DFT results

Compound	Space group	System	Theory	Result	lab value
Ga2SiTe	P-4m2	-	HSE06 hybrid DFT	formation energy per atom -0.19 eV per atom	-
NaAlPH	P63mc	-	HSE06 hybrid DFT	theoretical electronic band gap 3.13 eV	-
Ba2MgB6O12	R-3	-	r2SCAN meta-GGA	shear modulus G 35 GPa; Young's modulus (Y) 89 GPa	-
K2HgSnTe4	I-42m	(110) surface plane	r2SCAN meta-GGA	specific surface energy 0.20 J m-2	-
SrBe3O4	P-62c	-	the RPA on the volume (on r2SCAN's orbitals)	RPA atomic volume 10.15 Å³ per atom	volume = 10.21 Å³/atom (diffraction)
Li2SrCl4	I-4	-	r2SCAN meta-GGA	K0 29 GPa	-
orthorhombic LuMnO3	-	-	r2SCAN+U	mean atomic volume 11.0 Å³ per atom	LuMnO3 (P63cm): volume = 11.96 Å³/atom (293 K, diffraction)
ZnAlPSe	R3m	-	HSE06 hybrid DFT	theoretical direct gap Eg^dir 3.12 eV	-
Mg2TeO5	C2/c	-	diffusion Monte Carlo on cohesion (with LDA's fixed nodes, against r2SCAN)	DMC correction to the cohesive energy -0.21 eV per atom	-
V3CSb	Cmcm	-	r2SCAN meta-GGA	crystal density 6.93 g/cm3; decomposition energy (negative if stable) 92 meV atom⁻¹; cohesion energy 5.20 eV per atom; D(EF) 0.61 per eV per atom	-
CeRu4Sb12	Im-3	-	r2SCAN meta-GGA	theoretical electronic band gap 0.00 eV	optical gap = 0.05 eV (filled skutterudite, optical)
Cu2MnI4	I-42m	-	r2SCAN meta-GGA	theoretical electronic band gap 1.96 eV	-